DFT results

FeSnP₂O₈ (P2₁/m) / PBE+U / volume: 12.8 Å3/atom
LiAgIn₂Te₄ (I-4) / PBE+D3 / volume: 33.1 Å3/atom
Ga₂B₃N₃P₂ (Cm), at 5 GPa / PBE / volume: 10.2 Å3/atom
FeSnVO₆ (P4₂nm) / PBE+U / volume: 11.2 Å3/atom
AlB2-type ThNi₂ / rVV10 / volume: 18.8 Å3/atom [experiment: volume = 17.50 Å³/atom (diffraction)]
rutile-type SiO₂ / SevenNet-l3i5+D3(BJ) (machine-learned potential) / volume: 7.9 Å3/atom [experiment: volume = 7.75 Å³/atom (diffraction)]
TiNbCN (P4/mmm) / PBE / volume: 10.5 Å3/atom
pyrite-type RuS2 (Pa-3) / r²SCAN / volume: 14.9 Å3/atom [experiment: volume = 14.72 Å³/atom (diffraction)]